formula  space group  system  functional  calculated smallest direct gap [eV]  observed
antifluorite lithium sulfide  #225  -1.5% (110) biaxial strain  PBEsol  4.300  -
InBN2  #115  -1% (001) biaxial strain  GW (G0W0@PBEsol)  1.630  -
ordered Sc0.5Al0.5N  #156  biaxially strained by -4.5% in the (0001) plane, cell otherwise fixed  HSE06  4.424  -
cadmium telluride  -  biaxially strained by -1.5% in the (110) plane, cell otherwise fixed  PBE  0.797  unstrained CdTe (F-43m): band gap = 1.49 eV (300 K)
aluminum nitride  -  P = 3 GPa  PBE0@PBE  6.314  AlN (adamantine, P63mc) at ambient pressure: band gap = 6.2 eV (300 K)
2H-zinc sulfide  -  +1.5% (0001) biaxial strain  PBE0@PBE  4.129  unstrained ZnS (2H, P63mc): band gap = 3.91 eV (2 K, gap at Gamma)
delafossite silver indium oxide  -  -  LDA  1.012  smallest direct gap = 3.0 eV (3-layer polytype, powder, diffuse reflectance)
BaAlSiH  #156  under uniaxial strain of -2.4% in the [0001] direction  GW (G0W0@PBE)  1.593  -